Computed values

Crystal	Symmetry	System	Method	Calculated smallest valence-to-conduction band gap at the same k-point [eV]	experiment
BaZrWN₄	P2₁/m, monoclinic	-	HSE12s	2.906	-
PdTl₂F₆	P-3m1, trigonal	-	LDA	1.381	-
wurtzite CdO	-	(10-10) slab, t_film = 12.6 Å	PBEsol	0.243	bulk CdO (Fm-3m): smallest direct gap 2.35 eV (295 K)
AgCd₂AlSe₄	I-42m, tetragonal	(100) slab, t_film = 12.0 Å	PBEsol	1.166	-
Cd₂SnSiP₄	I-4, tetragonal	(100) slab, t_film = 8.6 Å	HSE06	1.546	-
SnSiGe₂	Pmc2₁, orthorhombic	(010) slab, 14.2 Å layer with hydrogen surface passivation	r2SCAN	0.603	-
Tl₂Te₃	C2/c, monoclinic	(010) slab, t_film = 6.5 Å	SG4	0.643	bulk Tl2Te3 (C2/c): band gap 0.7 eV
Cd₄S₃Te	Cm, monoclinic	(010) slab, t_film = 6.4 Å	HISS+SOC	2.960	-
RbBa₂TaO₅	Immm, orthorhombic	(100) slab, t_film = 6.1 Å	HSE06	3.120	-
Ca4AuSnN2	Amm2	(110) surface, 5.7 Å film	HSE06	0.579	-
Cu₂GeS₃	Fdd2, orthorhombic	(010) slab, t_film = 11.2 Å	HSE06	1.579	bulk Cu2GeS3 (Cc): band gap 1.65 eV (powder, 295 K, quantum-efficiency edge)
In₂PAs	Pca2₁, orthorhombic	(100) slab, t_film = 10.9 Å	GAM	0.677	-
Mg2CdS2Se	Cmc21	-	HSE06	3.382	-
TiGeO₄	I-4m2, tetragonal	(100) slab, t_film = 3.7 Å	HSE06	5.769	-
GaAl₄As₂Sb₃	I-4m2, tetragonal	(100) slab, t_film = 6.3 Å	HSE06	0.918	-
In₅PAs₄	Imm2, orthorhombic	-	GW (G0W0 from r2SCAN)	0.525	-